DFT results

GaB2NAs2 (P3m1) was studied in r2SCAN (remark: without LO-TO splitting), where its highest zone-center phonon frequency equals 901 cm-1.
SiGe (R-3m) (-1.5% (0001) biaxial strain) was studied in r2SCAN, where its energy relative to the unstrained cell equals 6.727 meV/atom and its mean in-plane stress, positive in tension equals -3.312 GPa.
Within PBEsol, SnInSeS (R3m) is found to have a lowest optical phonon at the zone centre (negative if imaginary) of 60.84 cm⁻¹.
Within PBEsol, Pb4SiGe3 (P3m1) (on the lattice of Sn4SiGe3) is found to have a density of states within about 0.2 eV of the Fermi level of 0.146 states/eV per atom.
Within PBEsol, MgNiSc2 (P4/mmm) is found to have a transverse speed of sound in a polycrystal of 3.195 km/s and an elastic Debye temperature of 402.3 K.
HfSeTe (P3m1) (+2% biaxial strain in the (0001) plane) was studied in LDA (VWN), where its density of states within about 0.2 eV of the Fermi level equals 0.136 states/eV per atom.
Within PBEsol, SrPtGa (P-6m2) is found to have a density of states within about 0.2 eV of the Fermi level of 0.581 states/eV per atom, a mean Fermi velocity of 5.578 10⁵ m/s, a shear modulus (Hill average) of 17.80 GPa, a Young's modulus (Hill average) of 49.00 GPa, an elastic constant C11 of 125.0 GPa and an elastic constant C12 of 101.4 GPa.
PdAuIn2 (P4/mmm) was studied in PET-OMat-S (machine-learned potential), where its elastic constant C44 equals 9.49 GPa, its Poisson's ratio (Hill average) equals 0.452, its longitudinal speed of sound in a polycrystal equals 3.077 km/s, its transverse speed of sound in a polycrystal equals 0.909 km/s and its elastic Debye temperature equals 114.6 K.
BNbO4 (F-43m) was studied in r2SCAN, where its formation energy equals -2.64 eV/atom.
Within HSE06, Ag2CdSiTe4 (I-42m) (in the Ag2ZnSiTe4 lattice) is found to have a calculated band gap of 1.27 eV.
Within SevenNet-0 (machine-learned potential), KTlCu4Nb2S8 (Pm) (remark: doubtful: the cell and its end members may not have kept one structure) is found to have an energy of mixing from KCu2NbS4 and TlCu2NbS4 in the Ama2 structure of -0.283 meV/atom.
AgAuCdSiS4 (I-4) was studied in r²SCAN+SOC, where its calculated band gap equals 0.95 eV.
LiYSe2 (R-3m) was studied in DSH, where its calculated band gap equals 2.61 eV.
Ta3In (P4/mmm) (+2.4% biaxial strain in the (100) plane, other dimensions held) was studied in HSE06 (remark: without LO-TO splitting), where its highest zone-center phonon frequency equals 174 cm-1.
Within LAK, Pb4Ir2Pt2C3N (Fmmm) is found to have a density of states within about 0.4 eV of the Fermi level of 0.357 states/eV per atom.
Within HSE06, ScRbO2 (R-3m) is found to have a calculated band gap of 4.92 eV.
Within HSE06, La2HfZrN2O4 (C2) (remark: doubtful: it includes the strain energy of another functional's geometry) is found to have an energy of mixing from LaHfNO2 and LaZrNO2 in the I212121 structure of 0.762 meV/atom.
Within DD-r²SCANH, InAsS4 (I-4) (on the lattice of InPS4) is found to have a calculated band gap of 3.21 eV.
barium zincate (Cmcm) (+3% (010) biaxial strain) was studied in N12-SX, where its calculated band gap equals 3.78 eV.
Hf4C2AsTe (P-6m2) was studied in optB88-vdW, where its formation energy equals -0.98 eV/atom.
Ca3PbO5 (P-43m) was studied in r2SCAN, where its density equals 4.606 g/cm³, its mean distance to the nearest neighbour equals 2.211 Å, its lattice constant a equals 5.276 Å and its mean distance from the Pb site to its 4 nearest neighbours equals 2.053 Å.
CuAu-ordered copper indium sulfide was studied in revTPSS, where its volume equals 21.4 Å³/atom. Experimentally, CuInS2 (I-42d) has a volume of 21.22 Å³/atom (diffraction).
alpha-tantalum hemicarbide was studied in GAM, where its calculated band gap equals 0.00 eV. Measurements on it find a band gap of 0 eV (a metal, no gap).
Within r²SCAN+D3(BJ), Hf2ZrSSe5 (Cm) is found to have a calculated band gap of 0.82 eV.
Within PBEsol, ScZrCu2 (P4mm) is found to have a formation energy of -0.12 eV/atom.
Within r2SCAN, MgCu2GeTe2Se2 (Fmm2) is found to have a mean distance from Te to its 4 nearest neighbours of 2.626 Å.
Within HSEsol, Ta2ZnAl (Amm2) (+1% (001) biaxial strain) is found to have a calculated band gap of 0.00 eV.
CuHg2GaTe4 (I-4) was studied in Hartree-Fock+SOC, where its calculated band gap equals 5.85 eV.
Within PBEsol, In5PAsSb3 (Imm2) is found to have a bulk modulus of 49 GPa.
La2YSnN (P4/mmm) was studied in SCAN (remark: doubtful: it includes the strain energy of another functional's geometry), where its formation energy equals -1.17 eV/atom.
Within HSE06+D3, YHBrI (P63mc) (-2% uniaxial strain along [0001]) is found to have a lowest optical phonon at the zone centre (negative if imaginary) of 13.99 cm⁻¹.
Within LAK, SrAl2C2 (P-3m1) (+1% (0001) biaxial strain) is found to have a volume of 14.5 Å³/atom.